## cubic CrTi15N16 (space group Im-3m)
GGA-PBEsol results
bulk modulus: 298 GPa

## monoclinic Sc5Se6 (space group C2/m)
r²SCAN results
bulk modulus: 72 GPa

## monoclinic AgSbTe (space group C2/m)
r²SCAN results
bulk modulus: 26 GPa

## orthorhombic CrFe2B4 (space group Immm)
r²SCAN results
bulk modulus: 247 GPa

## triclinic Li7Nb12O24 (space group P-1)
r²SCAN results
bulk modulus: 124 GPa

## orthorhombic LaZr2N2 (space group Immm)
r²SCAN results
bulk modulus: 123 GPa

## Ag2CdSiS4 (space group Pmn21)
r2SCAN+rVV10 results
bulk modulus: 64 GPa

## trigonal Hf15Ti16MnAl16 (space group P-3m1)
r²SCAN results
bulk modulus: 112 GPa

## orthorhombic Cu2IrO6 (space group Pnnm)
r²SCAN results
bulk modulus: 116 GPa

## tetragonal CuAl8 (space group I4/mmm)
r²SCAN results
bulk modulus: 99 GPa

## tetragonal ZrNbTc (space group I4mm)
r²SCAN results
bulk modulus: 174 GPa

## TiP (space group P63/mmc)
r²SCAN results
bulk modulus: 146 GPa

## cubic CuInCr4S8 (space group F-43m)
r²SCAN results
bulk modulus: 92 GPa

## triclinic Cu3Mo2O8(OH)2 (space group P-1)
r2SCAN+U results
bulk modulus: 40 GPa

## cubic Ni2ZnSn (space group Fm-3m)
r²SCAN results
bulk modulus: 156 GPa

## monoclinic Sc4SnTe4 (space group C2/m)
r2SCAN+rVV10 results
bulk modulus: 48 GPa

## cubic potassium zinc trifluoride
r2SCAN+rVV10 results
bulk modulus: 88 GPa
lab value: bulk modulus = 80 GPa (adiabatic)

## cubic BiCu7O12 (space group Im-3)
r²SCAN results
bulk modulus: 205 GPa

## Ti8C2N (space group C2/m)
r²SCAN results
bulk modulus: 162 GPa

## Hg2Sn2SbP3 (space group C2)
r2SCAN+rVV10 results
bulk modulus: 60 GPa

## orthorhombic HfPdGe (space group Pnma)
r²SCAN results
bulk modulus: 169 GPa

## PbSi3 (space group P-4m2)
r²SCAN results
bulk modulus: 69 GPa

## cubic Sr6ZrO8 (space group Fm-3m)
r2SCAN+rVV10 results
bulk modulus: 96 GPa

## ε-oxovanadium(V) phosphate (space group Cc)
r²SCAN results
bulk modulus: 58 GPa

## triclinic Cu5Au4Al (space group P-1)
r²SCAN results
bulk modulus: 154 GPa

## tetragonal Ti3O4 (space group I4/mmm)
r²SCAN results
bulk modulus: 233 GPa

## orthorhombic BaIn (space group Cmcm)
r2SCAN+rVV10 results
bulk modulus: 26 GPa

## rhombohedral ZnAl4As4Se (space group R3m)
r2SCAN+rVV10 results
bulk modulus: 75 GPa

## Sc2TiN (space group Immm)
r2SCAN+rVV10 results
bulk modulus: 109 GPa

## orthorhombic ErIrP (space group Pnma)
GGA-PBEsol results
bulk modulus: 184 GPa

## rhombohedral Dy2CuAl3 (space group R-3m)
r²SCAN results
bulk modulus: 88 GPa

## monoclinic HfTi2N2 (space group C2/m)
r²SCAN results
bulk modulus: 222 GPa